Calculations on Ti2Rh (space group I4/mmm) with DFT-PBEsol yield a volume of 14.8 A^3/atom. Calculations on YHfN2 (space group R-3m) with mBEEF yield a volume of 12.7 A^3/atom. Calculations on Eu2InBi5 (space group I4/mmm) with DFT-r2SCAN (remark: not the ground state) yield a volume of 30.6 A^3/atom. With rVV10, we obtain for Tl₄SSe (space group C2/m) (biaxial ε_∥ = -0.8%, (010) plane) a volume of 32.0 A^3/atom. With DFT-HSE06, we obtain for SiGe₄ (space group R-3m) a volume of 22.2 A^3/atom. Calculations on Ba2In2O5 (space group Ima2) (-1% biaxial strain in the (001) plane) with DFT-r2SCAN yield a volume of 16.9 A^3/atom. In experiments on unstrained Ba2In2O5 (Ima2), the volume is 16.97 Å³/atom (diffraction). With rVV10, we obtain for C₄H₅NO₃ (space group P2₁2₁2₁) (3 GPa) a volume of 7.9 A^3/atom. When C4H5NO3 (P212121) at ambient pressure is measured, the volume is 9.60 Å³/atom (295 K, diffraction). With DFT-PBEsol, we obtain for Au₃CuRb₄O₈ (space group Cm) (1 GPa) a volume of 20.1 A^3/atom. With DFT-PBEsol, we obtain for Li₃SbS₄ (space group I4/mmm) (3 GPa) a volume of 16.3 A^3/atom. Calculations on CdTeSe₂ (space group C2/m) with rev-vdW-DF2 (remark: doubtful) yield a volume of 26.4 A^3/atom. Calculations on ZrB₁₂ (space group Fm-3m) with r2SCAN+rVV10+SOC yield a volume of 7.7 A^3/atom. Measurements on ZrB12 (Fm-3m) find a volume of 7.81 Å³/atom (140 K, diffraction). With DFT-PBEsol, we obtain for Sn₃Pt₂ (space group P2₁/m) (biaxial ε_∥ = -1.5%, (010) plane) a volume of 22.2 A^3/atom. As measured, unstrained Sn3Pt2 (P63/mmc) has a volume of 21.08 Å³/atom (diffraction). Calculations on GaNbHf₂ (space group Cmcm) with r2SCAN+SOC yield a volume of 18.9 A^3/atom. Calculations on AlMg₂ (space group Pnma) with revTPSS yield a volume of 20.4 A^3/atom. With DFT-r2SCAN, we obtain for La2Cu2AlInGa4 (space group Pmm2) a volume of 19.9 A^3/atom. With AM05, we obtain for CrC (space group Fm-3m) (-2% biaxial strain in the (001) plane) a volume of 7.9 A^3/atom.